DFT results

crystal, space group, case, method, remark, result, lab value
FeCoNi2, Fm-3m, -, EAM (force field), -, lowest zone-center optical phonon frequency (negative if imaginary) 215.0 cm⁻¹, -
SnSi₅, C2/m, (100) in-plane biaxial strain of +1.5%, PET-MAD-S 1.6 (machine-learned potential), -, strain energy E_s 4.779 meV/atom; average in-plane stress (tensile positive) 2.296 GPa, -
CdZn₄Se₅, I-4m2, -, DFT (LDA), -, hole effective mass m_h* harmonically averaged over directions 0.198 m0, -
beta-hafnium, -, P = 2 GPa, DFT-PBE, -, average volume per atom 22 A^3/atom, Hf (P63/mmc) at ambient pressure: volume = 22.38 Å³/atom (diffraction)
Ge₄Si₃C₃, R3m, -, DFT (r2SCAN), -, N(E) within ~0.2 eV of E_F 0.233 states/eV per atom, -
Sr₂TiMnO₆, Fm-3m, -, DFT-PBEsol, not the ground state, ΔE_f -2.9 eV/atom, -
CaMnSbBr, Pmm2, -, MACE-MPA-0 (machine-learned potential), not the ground state, G_VRH 12.89 GPa; VRH-averaged elastic modulus E 34.45 GPa; Poisson's ratio from the Hill-averaged bulk and shear moduli 0.336; v_L (polycrystal) 3.537 km/s; transverse acoustic velocity v_T in polycrystalline form 1.757 km/s; Debye temperature Θ_D from the average sound velocity 190.0 K, -
ScBAs₂, Cm, -, PET-MAD-S 1.6 (machine-learned potential), -, average volume per atom 18 A^3/atom, -
Ta₂O₅ (tantalum pentoxide), Cmmm, "(001) in-plane biaxial strain of +3%, no out-of-plane cell relaxation", SCAN, doubtful, effective mass of electrons 0.45 m0, -
Ag₃Cu₃Sb₂, Pmm2, -, revPBE, -, N(E) within ~0.2 eV of E_F 0.283 states/eV per atom, -
BrF₃ (bromine trifluoride), Cmc2₁, (001) in-plane biaxial strain of +1%, GW (G0W0@PBE), -, calculated smallest valence-to-conduction band gap at the same k-point 5.592 eV, -
Y₂O₃ (yttrium oxide), P-42₁c, (110) in-plane biaxial strain of +2.4%, TPSS, doubtful, hole effective mass m_h* harmonically averaged over directions 2.896 m0, -